Calculated properties

* CaAuMnSi2 (I-4m2): N12 average volume per atom 16.8 Å³ per atom
* Zn$_{2}$Ga$_{2}$Sn$_{2}$Sb$_{5}$As (C2, #5): r²SCAN average volume per atom 29.7 Å³ per atom
* Cr7Ge (Pm-3): PET-OMat-S (machine-learned potential) average volume per atom 11.8 Å³ per atom
* In$_{2}$AlP$_{2}$Sb (P3m1, #156): LDA average volume per atom 25.9 Å³ per atom
* SrCaPtAu (C2, #5): PBEsol average volume per atom 25.1 Å³ per atom
* MgHg$_{4}$SeTe$_{4}$ (Imm2, #44): LDA average volume per atom 32.4 Å³ per atom
* MgTiN$_{2}$ (Pmmn, #59): PBEsol average volume per atom 11.8 Å³ per atom
* Ti$_{4}$NiPd (P4/mmm, #123): HSE06 average volume per atom 15.1 Å³ per atom
* hexagonal close-packed Ir, biaxially strained by +1.2% in the (11$\bar{2}$0) plane: OFR2 average volume per atom 14.4 Å³ per atom; vs experiment: unstrained Ir (Fm-3m): volume = 14.15 Å³/atom (diffraction)
* CuPdAu$_{7}$ (P312, #149): PET-OMat-S (machine-learned potential) average volume per atom 17.0 Å³ per atom
* SnSi$_{6}$C (Pm, #6), biaxially strained by -1.5% in the (100) plane: SOGGA average volume per atom 17.7 Å³ per atom
* MgAl$_{2}$F$_{8}$ (C2/m, #12): HSE06+D3(BJ) average volume per atom 14.4 Å³ per atom
* Cd5Se3Te2 (Imm2), -1.6% biaxial strain in the (010) plane: PET-OMAD-S+D3(BJ) (machine-learned potential) average volume per atom 29.0 Å³ per atom
* Y$_{2}$Pt$_{2}$Sn (Immm, #71): r²SCAN average volume per atom 21.9 Å³ per atom
* AgSeO₃ (P2₁/m, #11), +4.5% biaxial strain in the (001) plane: r²SCAN average volume per atom 13.2 Å³ per atom
* TaTiV2N4 (Pmm2): r2SCAN+SOC average volume per atom 9.4 Å³ per atom
* ScPt$_{2}$Al (P6$_{3}$/mmc, #194): PET-OMat-S (machine-learned potential) average volume per atom 17.3 Å³ per atom
* PdGaSn (F$\bar{4}$3m, #216): LDA average volume per atom 19.5 Å³ per atom
* CaGe (Cmcm): PBEsol average volume per atom 24.0 Å³ per atom
* TiIrGa5 (P4/mmm): r²SCAN average volume per atom 16.1 Å³ per atom
* zinc-blende InN: r²SCAN average volume per atom 15.7 Å³ per atom; vs experiment: InN (P63mc): volume = 15.39 Å³/atom (diffraction)
* Al2Sn2SeS3 (Fmm2): r²SCAN average volume per atom 24.5 Å³ per atom
* Cd4Zn2STe5 (P3m1): AM05 average volume per atom 31.0 Å³ per atom
* CuNbO$_{3}$ (C2/m, #12), biaxially strained by +2% in the (001) plane: r2SCANh average volume per atom 14.2 Å³ per atom; vs experiment: unstrained CuNbO3 (C2/m): volume = 13.54 Å³/atom (diffraction)